{"compound": "Ca2NCl", "space_group": "R-3m", "system": "O substitutional on N, 1-in-7 replacement", "method": "PBEsol", "a [Å]": 3.603, "c [Å]": 19.41, "avg. dopant–NN distance (6 neighbors) [Å]": 2.445, "relative variation of the volume per atom [%]": -1.462}
{"compound": "L12 InLa3(111)", "space_group": "Pm-3m", "system": "slab thickness = 8.8 Å", "method": "r2SCAN", "γ_surf [J m-2]": 0.79}
{"compound": "GaAl5In6P10As2", "space_group": "P1", "method": "PBE", "theoretical density [g/cm3]": 3.920, "average nearest-neighbor distance [Å]": 2.441, "a [Å]": 7.055, "b lattice parameter [Å]": 8.135, "c [Å]": 10.78, "average distance between Ga and its 4 nearest neighbours [Å]": 2.432}
{"compound": "ordered LiTa0.5Nb0.5O3", "space_group": "R-3", "method": "SevenNet-0 (machine-learned potential)", "formation energy from the elements [eV per atom]": -2.61}
{"compound": "AlIn2PAs2", "space_group": "P3m1", "system": "neutral As vacancy (next to 1 Al and 3 In), 24-atom supercell", "method": "HSE06", "calculated largest energy gap near the Fermi level [eV]": 0.511, "calculated occupied-unoccupied gap [eV]": 0.000}
{"compound": "ordered W0.5Mo0.5SeTe", "space_group": "Pmn21", "system": "freestanding sheet, 1L", "method": "LDA", "remark": "doubtful: it includes the strain energy of another functional's geometry", "formation energy from the elements [eV per atom]": -0.30}
{"compound": "NiPd(001)", "space_group": "Pmmn", "system": "slab thickness = 5.4 Å", "method": "PBE", "vacuum work function [eV]": 4.68}
{"compound": "orthorhombic CuS", "space_group": "Cmcm", "method": "PET-OMAD-S (machine-learned potential)", "volume [Å³ per atom]": 16.2, "measured": "volume = 16.71 Å³/atom (8 K, diffraction)"}
{"compound": "InBiPCl", "space_group": "R3m", "system": "sheet, 1 layer", "method": "LDA", "calculated band gap E_g [eV]": 0.00}
{"compound": "Pb2SnS2Te", "space_group": "P3m1", "system": "Bi substituting for S (next to 6 Pb), 1 in 8", "method": "RPBE", "remark": "doubtful: it includes the strain energy of another functional's geometry", "energy of substitution [eV]": 1.92}
{"compound": "Ga2InN3(110)", "space_group": "Cmc21", "system": "slab thickness = 9.9 Å", "method": "SCAN", "remark": "doubtful: it includes the strain energy of another functional's geometry", "γ_surf [J m-2]": 1.84}
{"compound": "IrAgSi2", "space_group": "Pmn21", "method": "PET-OMAD-S (machine-learned potential)", "bulk elastic modulus [GPa]": 168}
{"compound": "SnGe", "space_group": "F-43m", "system": "In substituting for Sn, 6.25% In", "method": "LDA", "remark": "doubtful", "average DOS within approximately ±0.4 eV of the Fermi level [states/eV per atom]": 0.117}
{"compound": "InScSi2O7", "space_group": "C2", "system": "neutral interstitial Si, 33-atom supercell", "method": "HSE06+D3(BJ)", "calculated largest energy gap near the Fermi level [eV]": 3.088, "calculated occupied-unoccupied gap [eV]": 3.088}
{"compound": "MoWN", "space_group": "P2/m", "method": "PET-OMat-S (machine-learned potential)", "formation energy from the elements [eV per atom]": -0.23}
{"compound": "AlIn2As3(010)", "space_group": "Cc", "system": "slab thickness = 12.8 Å", "method": "PBE", "E_vac − E_VBM [eV]": 5.02}
{"compound": "Fe2Mn(0001)", "space_group": "P-3m1", "system": "slab thickness = 9.7 Å", "method": "MEAM (force field)", "γ_surf [J m-2]": 2.08}
{"compound": "PbSnSi3Ge5", "space_group": "Cm", "method": "r2SCAN", "average distance between Sn and its 4 nearest neighbours [Å]": 2.623, "average distance between Pb and its 4 nearest neighbours [Å]": 2.682}
{"compound": "1T-PdTe2(10-10)", "system": "slab thickness = 17.5 Å", "method": "PBE", "remark": "doubtful: it includes the strain energy of another functional's geometry", "γ_surf [J m-2]": 0.35}
{"compound": "ordered Na0.75Li0.25S", "space_group": "P3m1", "system": "N substitutional on S (site 4 of 8), dopant: N, 12.5%", "method": "r2SCAN", "net magnetic moment of the simulation cell (spin only) [μB]": 1, "maximum local spin moment [μB]": 0.485}
{"compound": "FeB-type TiSi", "method": "rVV10", "average DOS within approximately ±0.2 eV of the Fermi level [states/eV per atom]": 0.295}
{"compound": "NiHfGe2", "space_group": "Pmn21", "method": "r2SCAN", "average DOS within approximately ±0.2 eV of the Fermi level [states/eV per atom]": 0.361}
{"compound": "ordered In0.8Ga0.2Sb0.2As0.8", "space_group": "Imm2", "method": "MACE-MPA-0+D3(BJ) (machine-learned potential)", "Hill shear modulus [GPa]": 21.39, "Young's modulus E in the Hill approximation [GPa]": 56.88, "highest Gamma-point phonon wavenumber of the calculated cell [cm-1]": 244.9, "mixing energy relative to In4GaSb5 and In4GaAs5 in the Imm2 structure [meV/atom]": 0.404, "Poisson's ratio (Voigt–Reuss–Hill average)": 0.329, "H_V (empirical estimate) [GPa]": 3.231}
{"compound": "Au3Cu", "space_group": "Cmmm", "method": "PBEsol", "a [Å]": 5.716, "b lattice parameter [Å]": 11.31, "c [Å]": 3.956}